First-principles data

Compound  Symmetry  Case  expt.  Functional  Atomic volume [Å^3/atom]
In3Sn  Cmmm, No. 65  (010) plane strained biaxially by +1.5%  -  PBE  28.1
SbTe4  P4/mcc, No. 124  (001) plane strained biaxially by -1.5%  -  PET-OMat-S (machine-learned potential)  33.3
anatase TiO2  I41/amd, No. 141  (001) plane strained biaxially by +2.4%  unstrained TiO2 (I41/amd): volume = 12.01 Å³/atom (diffraction)  MACE-MPA-0 (machine-learned potential)  12.0
anatase HfO2  -  -  HfO2 (P21/c): volume = 11.53 Å³/atom (diffraction)  PBEsol  13.6